Volume: calculated and measured

K2NaBP2 (C2/m). In the lab it is 27.16 Å³/atom (diffraction). Calculations give 26.32 Å³/atom with PBEsol, 27.31 Å³/atom with HSE06, 27.1 Å³/atom with r²SCAN, 25.26 Å³/atom with HSE06+D3 and 24.97 Å³/atom with LDA.

KLaCr2O8 (P21/c). Measurements give 15.01 Å³/atom (diffraction). Calculations give 14.99 Å³/atom with r²SCAN, 14.91 Å³/atom with r²SCANh, 14.99 Å³/atom with r²SCAN+U and 15.3 Å³/atom with HSE06.

SrHBr (P4/nmm). In the lab it is 21.99 Å³/atom (diffraction). Calculations give 19.88 Å³/atom with LDA, 22.25 Å³/atom with PBE, 21.8 Å³/atom with r²SCAN, 21.33 Å³/atom with r²SCAN+rVV10 and 21.35 Å³/atom with rev-vdW-DF2.

TbIr2Si2 (I4/mmm). Measurements give 16.22 Å³/atom (diffraction). Calculations give 16.14 Å³/atom with PBEsol, 16.41 Å³/atom with r²SCAN and 16.66 Å³/atom with PET-OMat-S (machine-learned potential).